BaLaNO (R3m), (11-20) surface, 11.3 Å film | DFT-r2SCAN | electron affinity 1.0 eV
Sc$_2$NO(010) (C2/c), 12.5 Å film | DFT-PBEsol | surface energy σ 2.6 J/m2
Cu$_2$SiSe$_3$(100) (Cmc2$_1$), 17.2 Å film | HISS | calculated E$_g$ (direct) 2.529 eV
Hf$_6$O (C2/m), point defect N$_\text{O}$, 1 in 4 | DFT-PBEsol | substitutional energy 1.7 eV
CoAg3Cu2 (C2/m) | EAM (force field) | G$_H$ 36.69 GPa | VRH Young's modulus 100.1 GPa | ν (Hill average) 0.364 | v$_L$ (polycrystal) 4.225 km s⁻¹ | isotropic aggregate V$_S$ 1.955 km s⁻¹ | Debye temperature derived from elastic moduli 267.7 K
Ti4AgCu3Al4 (Amm2), neutral Ti vacancy (next to 2 Ag, 7 Al, 3 Cu and 4 Ti), 36-atom cell | r2SCAN+rVV10 | near-Fermi-level density of states (DOS, window half-width ≈ 0.4 eV) 0.533 states/eV per atom | DOS spin polarization near E$_F$ 3.43 % | total spin magnetic moment of the cell 13.97 μ_B | max. atomic spin moment m$_s$ 1.204 μ_B
Ru3PtAl4 (R-3m), neutral Al-on-Ru antisite (14-fold site), 32-atom cell, from the pure elements | DFT-PBEsol | formation energy E$_f$ 0.7 eV
Hf$_2$TiVO$_8$ (Imm2) | DFT-r2SCAN | mean nearest-neighbour (NN) distance of titanium for a coordination number of 6 1.981 Å
AgCoF$_4$(010) (Cmmm), 10.9 Å film | PBEsol+U (remark: not the ground state) | E$_{vac}$ − E$_{VBM}$ 7.1 eV
GaMgScSe₄ (P222) | RS-DDH | calculated energy band gap 2.3 eV
As2Se3 (C2/m) | r2SCAN+D3(BJ) | average layer-to-layer distance 6.789 Å
Hf$_4$ZrS$_9$Se (P3m1), point defect Hf$_\text{i}^{0}$, 60-atom cell, from the pure elements | PET-OMat-S+D3(BJ) (machine-learned potential) | formation energy E$_f$ -1.6 eV
rock-salt TaC (Fm$\bar{3}$m), point defect Cu$_\text{Ta}$, 1 in 16 | PET-OMat-S (machine-learned potential) | substitutional energy 3.8 eV
Ni4Zn3Ga (Pmma), neutral Ni vacancy (site 2 of 2), 32-atom cell | DFT-r2SCAN | average nearest-neighbor outward relaxation at the defect site -0.033 Å | maximum displacement of a host atom from its unrelaxed position 0.232 Å
Sc3RhNi2SiGe2 (Amm2) | DFT-PBEsol | near-Fermi-level density of states (DOS, window half-width ≈ 0.4 eV) 0.526 states/eV per atom | formation energy referenced to the Amm2 phases of Sc$_3$RhNi$_2$Ge$_3$ and Sc$_3$RhNi$_2$Si$_3$ -21.87 meV atom⁻¹
Ca$_2$Pd$_6$Sn (P$\bar{3}$) | DFT-r2SCAN | near-Fermi-level density of states (DOS, window half-width ≈ 0.4 eV) 0.361 states/eV per atom
tetragonal CaTaNO₂ (I4/mcm), Nb on the Ta site, 1 out of 8 | DFT-HSE06 | calculated widest band gap in the vicinity of the Fermi level 2.201 eV | calculated highest occupied to lowest unoccupied eigenvalue gap 2.201 eV [expt.: undoped CaTaNO2 (orthorhombic perovskite, Pnma): band gap = 2.4 eV (powder, diffuse reflectance)]
BaCuAlSi2 (I-4m2), Sn substituting for Si, 1 in 10 | DFT-PBEsol | substitutional energy 0.1 eV
RbCrCl$_3$ (C2/c) | HSEsol (remark: not the ground state) | max. atomic spin moment m$_s$ 3.598 μ_B
HfTiTe4 (P2/m), sheet, 1 layer | DFT-r2SCAN (remark: doubtful) | near-Fermi-level density of states (DOS, window half-width ≈ 0.2 eV) 0.279 states/eV per atom
TaPd8 (I4/mmm), (100) surface, 4.1 Å film | PBEsol+DMFT | largest local d moment surviving at long times in the paramagnet 0.038 μ_B | largest unscreened (instantaneous) d-shell local moment 0.731 μ_B | m*/m$_{band}$ 1.034
MgHg$_3$ZnTe$_5$(11$\bar{2}$0) (R3m), 9.1 Å film | DFT-HSE06 | nearest-neighbor distance averaged over all atoms 2.724 Å | slab thickness between the outermost nuclei 7.569 Å | shortest interatomic distance d$_{min}$ 2.597 Å
Pd$_9$Ni$_2$Te (P4/mmm), point defect Te$_\text{Pd}^{0}$ (site 4 of 4), 24-atom cell | DFT-r2SCAN (remark: doubtful: the cells may be in different spin or electronic states, so their differences needn't come from the stated change) | near-Fermi-level density of states (DOS, window half-width ≈ 0.4 eV) 0.873 states/eV per atom | DOS spin polarization near E$_F$ -32.99 % | total spin magnetic moment of the cell 6.146 μ_B | max. atomic spin moment m$_s$ 1.159 μ_B
In$_5$Ga$_3$TeSe$_7$ (P3m1), point defect Hg$_\text{In}$ (site 5 of 5), 1 in 15 | r2SCAN+rVV10 | substitutional energy 1.5 eV
GdInO3 (P63cm), N substituting for O (site 4 of 4), 1 in 18 | DFT-HSE06 (remark: doubtful: it includes the strain energy of another functional's geometry) | substitutional energy 5.4 eV
PdCu (R-3m), neutral Pd vacancy, 32-atom cell, Pd-rich | PET-OMat-S (machine-learned potential) | formation energy E$_f$ 1.5 eV
BaAgCuS$_2$ (Cmme) | BEEF-vdW | heat of formation -1.0 eV atom⁻¹
Zn$_5$NiSe$_8$ (F$\bar{4}$3m) | DFT-PBEsol | cell volume per atom 20 Å³/atom
HfSn$_2$Se$_6$, sheet | DFT-PBEsol | calculated widest band gap in the vicinity of the Fermi level 0.307 eV | calculated highest occupied to lowest unoccupied eigenvalue gap 0.307 eV
pyrite-type SnO2 (Pa-3) | WC (remark: doubtful) | Im(ñ) at 589 nm 0.220
Zr$_3$AlSe (Cmcm) | DFT-PBEsol | incompressibility 113 GPa
Sr$_2$Zn$_5$Ge$_3$ (Cmm2), point defect Al$_\text{Zn}$ (next to 1 Ge and 4 Zn), 1 in 15 | optB86b-vdW (remark: doubtful: it includes the strain energy of another functional's geometry) | substitutional energy 0.0 eV